Computed values

At the HSE06 hybrid DFT level, Cs6Cu3MnTa2Se4S8 (space group Fddd) shows a theoretical band-gap energy of 1.16 eV. At the r2SCAN meta-GGA level, BaLaRhTiO6 (space group P21/m) shows a theoretical band-gap energy of 1.53 eV. At the HSE06 hybrid DFT level, ordered Mg0.8Cd0.2Te (space group P2_1, monoclinic) shows a theoretical band-gap energy of 2.99 eV. According to HSE06 hybrid DFT, delafossite AgAlO2 (space group R-3m, rhombohedral) has a theoretical band-gap energy of 2.80 eV. Experimentally, it has a band gap of 3.2 eV (3-layer polytype, powder, diffuse reflectance). At the HSE06 hybrid DFT level, Cd5Al4S11 (space group C2) shows a theoretical band-gap energy of 3.20 eV. According to r2SCAN meta-GGA, Sc3ZnN (space group Pm-3m, cubic) has a theoretical band-gap energy of 0.00 eV. At the r2SCAN meta-GGA level, CrTi4N5 (space group C2/m, monoclinic) shows a theoretical band-gap energy of 0.00 eV. According to HSE06 hybrid DFT, Na2MgSiTe4 (space group Pc, monoclinic) has a theoretical band-gap energy of 2.73 eV. According to r2SCAN meta-GGA, GdUO4 (space group I4_1/amd, tetragonal) has a theoretical band-gap energy of 0.18 eV. At the HSE06 hybrid DFT level, TlDy4In3Se8 (space group R-3m) (remark: 4f levels left out) shows a theoretical band-gap energy of 1.24 eV. According to HSE06 hybrid DFT, Al5O6(AsO4) (space group Pmn2_1, orthorhombic) has a theoretical band-gap energy of 5.83 eV. According to r²SCAN+rVV10, CuCdAlTe3 (space group Cm) has a theoretical band-gap energy of 0.99 eV. At the HSE06 hybrid DFT level, Sr2MnTiO6 (space group P4/mmm, tetragonal) shows a theoretical band-gap energy of 2.37 eV. According to r2SCAN meta-GGA, SrCa2Ni3Ir3 (space group P2, monoclinic) has a theoretical band-gap energy of 0.00 eV. According to DD-RSH-CAM with spin-orbit coupling, Rb2Si4O9 (space group P6_3/m, hexagonal) has a theoretical band-gap energy of 9.15 eV. At the HSE06 hybrid DFT level, Ba3ZnO4 (space group I-43d, cubic) shows a theoretical band-gap energy of 4.43 eV. According to HSE06 hybrid DFT, La2TeO6 (space group P2_1, monoclinic) has a theoretical band-gap energy of 5.03 eV. As measured, La2TeO6 (P212121) has an optical gap of 4.3 eV (roughly, at an unstated temperature, from a diffuse-reflectance Tauc plot, on a powder). According to HSE06 hybrid DFT, CdZnAsI (space group Pna2_1, orthorhombic) has a theoretical band-gap energy of 1.95 eV. According to r²SCAN+rVV10, MnW16ReS36 (space group Pm, monoclinic) has a theoretical band-gap energy of 0.39 eV. According to r²SCANh, NdSmO2Br2 (space group Pmma) (remark: 4f levels left out) has a theoretical band-gap energy of 5.68 eV. According to r2SCAN meta-GGA, PrCoB4 (space group I4/mmm) (remark: 4f levels left out) has a theoretical band-gap energy of 0.00 eV. At the HSE06 hybrid DFT level, Sn7H (space group P-3m1) (remark: without spin-orbit coupling) shows a theoretical band-gap energy of 0.05 eV. At the HSE06 hybrid DFT level, Y7As3Se6 (space group C2/m, monoclinic) shows a theoretical band-gap energy of 0.44 eV. At the HSE06 hybrid DFT level, ThNF (space group Pnma, orthorhombic) shows a theoretical band-gap energy of 4.46 eV. Measurements on ThNF (R-3m) find a band gap of 3.0 eV (approximate experimental value).